According to r²SCAN, the iron titanium silicide Fe4Ti3Si (Im-3m) (P = 15 GPa) has a computed band gap of 0.0 eV.
At the GGA-PBEsol level, quartz-type GeO2 (ε_[1-100] = -0.75%, uniaxial) shows an energy relative to the unstrained cell of 0.197 meV/atom and a uniaxial stress, positive in tension of -0.356 GPa.
At the PET-OMat-S (machine-learned potential) level, SnSi5Ge6 (P3m1) shows a lowest optical phonon at the zone centre (negative if imaginary) of 38.88 cm⁻¹.
According to PET-MAD-S 1.6 (machine-learned potential), Cu2GeSSe2 (Cmc2_1) (applied [100]–[010] shear of +2.25%) has an energy relative to the unstrained cell of 0.892 meV/atom and a shear stress of 0.626 GPa.
At the RPA@PBEsol level, CoZn (P4/mmm) (remark: doubtful: it includes the strain energy of another functional's geometry) shows a formation energy of 0.0 eV/atom.
According to BEEF-vdW, the strontium tantalum oxide SrTa2O6 (C2/m) (+1% isotropic strain within the (100) plane) has a volume of 15 Å³/atom. Experiment gives unstrained SrTa2O6 (Pnma) a volume of 13.12 Å³/atom (diffraction).
According to rVV10, Ge6H18F2N2Pd (C2/m) has a computed smallest direct gap of 2.074 eV.
At the r²SCAN level, the barium vanadium oxide Ba2VO3 (C2/m) shows a largest spin moment on one atom of 2.127 μB.
At the MACE-MPA-0 (machine-learned potential) level, intermetallic Mn2Fe5Al (I4/mmm) shows a volume of 11 Å³/atom.
According to r²SCAN, intermetallic Sc4PtAg2Ga (R-3m) has a bulk modulus of 102 GPa.
At the GGA-PBEsol level, V5CoGe2 (P-4m2) shows a formation energy of -0.4 eV/atom.
According to GGA-PBEsol, the lanthanum scandium oxide LaSc2O4 (Cmcm) has a lowest optical phonon at the zone centre (negative if imaginary) of 97.98 cm⁻¹.
At the rMS-RPBEl level, Pt2S3Te (C2/m) (remark: doubtful: it includes the strain energy of another functional's geometry) shows an energy relative to the Pm order of -22.63 meV/atom.
At the r²SCAN level, SrCaIr2O6 (C2/m) shows a longitudinal speed of sound in a polycrystal of 5.748 km/s, a transverse speed of sound in a polycrystal of 3.085 km/s and an elastic Debye temperature of 450.4 K.
At the r²SCAN level, intermetallic Sc2NiAl3 (R-3m) shows a bulk modulus of 108 GPa.
At the GGA-PBEsol level, C15 NbCo2 shows a volume of 12 Å³/atom. Measurements on it find a volume of 12.95 Å³/atom (diffraction).
According to r²SCAN, intermetallic Nb2Ni (Fmmm) (same cell size and shape as Nb2Pd) has a mean distance to the nearest neighbour of 2.695 Å and a mean distance from the Ni site to its 12 nearest neighbours of 2.813 Å.
At the GGA-PBEsol level, La6GeAs2 (Amm2) (remark: doubtful: it relaxed to a cell whose proportions differ from the given one's by over 8%) shows a volume of 28 Å³/atom.
At the r2SCAN+D3(BJ) level, SiAs (R3m) shows a bulk modulus of 39 GPa.
According to GGA-PBEsol, Ge2SiN4 (Fd-3m) has a volume of 9 Å³/atom.
At the MS-B86bl level, the tungsten chromium boride W3CrB4 (Imm2) shows a computed band gap of 0.0 eV.
At the r2SCAN+rVV10 level, intermetallic Ir4Cu5Al3 (P3m1) (remark: doubtful: it includes the strain energy of another functional's geometry) shows a formation energy of -0.2 eV/atom.
According to MACE-MPA-0 (machine-learned potential), PbGe8C (R3m) has a lowest optical phonon at the zone centre (negative if imaginary) of 27.96 cm⁻¹.
At the BLYP level, the thallium cobalt chromium oxide TlCoCrO6 (P312) (same cell size and shape as TlIrCrO6) shows a computed band gap of 0.0 eV.